First-principles data

## B(C(F)F)Cl2 at a process temperature of 150 °C
B3LYP-D3(BJ) energies with OrbMol vibrations in transition-state theory results
log10 of the oxide selectivity: -4.91

## Li2ZrTeO6 [R3]
r2SCAN meta-GGA results
D_calc: 5.11 g/cm³
cohesion energy: 5.11 eV per atom

## Ba5Nb2O10 [P1]
r2SCAN meta-GGA results
computed VBM–CBM gap: 3.37 eV

## F–Si–Si–H dimers at +2% strain
Quantum ESPRESSO (PBE, equivalent core) results
ΔBE(Si 2p, left atom): 1.03 eV
Si 2p core-level shift of the right atom: 0.10 eV

## Rb2CdCl4 [I4/mmm]
r²SCAN+rVV10 results
D_calc: 3.28 g/cm³
energy relative to the most stable decomposition products: 16 meV/atom
cohesion energy: 3.13 eV per atom

## three-coordinated O vacancy next to Ta and La dopants in HfO2 (Δμ(O) = −4 eV)
VASP (PBEsol, Makov-Payne) results
energy depth of the first captured electron: 1.46 eV
ionic relaxation energy for the first excess electron: 1.09 eV
vertical trap depth of the first electron: 2.56 eV
effective U: 0.323 eV
binding energy (BE): 1.07 eV

## Ca2BiF [P2_1/c]
r²SCAN+rVV10 results
E_f: -2.19 eV per atom

## PON [I212121]
DFT (PBEsol) results
E_f: -1.23 eV per atom
lab value: PON (alloy, I-42d): formation enthalpy = -371.7 kJ/mol (298 K, high-temperature solution calorimetry in sodium molybdate melt)

## C11b Ti2Pd
r2SCAN meta-GGA results
D_calc: 7.03 g/cm³
energy relative to the most stable decomposition products: -42 meV/atom
cohesion energy: 4.94 eV per atom
N(E_F): 0.58 per eV per atom

## Rh2PbTe [P-6m2]
r2SCAN meta-GGA results
atomic volume: 20.2 Å³/atom

## Nd4Ru3OsSi4(001) [P-4m2]
RPBE results
E_ad of N using RPBE: -0.83 eV

## Na3Al2(PO4)3 [C2/c], gap: G0W0, wavelength: 193, thickness: 500
r2SCAN meta-GGA results
computed Kane energy parameter of the lowest vertical band-to-band transition: 0.00 eV

## CaBiO2Br [Cmmm]
DFT (PBEsol) results
computed VBM–CBM gap: 2.81 eV

## single hole in the zircon polymorph of HfSiO4 subjected to +1% and −3% strains
Our DFT code (PBEsol+U) results
E_ST: 0.499 eV
E_a (hopping): 0.447 eV
optical trap energy: 2.13 eV

## Sc2Ni2In [P4/mbm]
r2SCAN meta-GGA results
total magnetic moment per atom: 0.00 μB per atom

## BaLaAu [P6_3/mmc]
r²SCAN+rVV10 results
E_f: -0.41 eV per atom

## AgI [F-43m]
r2SCAN meta-GGA results
total magnetic moment per atom: 0.00 μB per atom

## KCu4Ge2 [R-3m], (0001) surface, another cut
r2SCAN meta-GGA results
remark: perhaps lowered by a distortion
surface formation energy: 0.55 J m-2

## Cs2BaKrO2 [R-3m]
HSE06 hybrid DFT results
computed VBM–CBM gap: 1.46 eV

## crystal of GaAs grown at anion share 0.4 and a temperature of 480 °C, with beryllium doping of 10^19.5 per cm³
VASP (PBEsol) results
remark: an upper limit
log₁₀ of the concentration of compensating charges in cm⁻³: 12

## NdCuOSe [P4/nmm]
r2SCAN meta-GGA results
remark: 4f moments left out
total magnetic moment per atom: 0.00 μB per atom

## BaSi2(11-20) [P6/mmm]
DFT (PBE) results
vacuum work function: 3.01 eV

## MgAu8 [P-31m], (2-1-11) surface
r2SCAN meta-GGA results
surface formation energy: 0.87 J m-2

## MnF2 [P-3m1]
r²SCAN+rVV10 results
total magnetic moment per atom: 0.00 μB per atom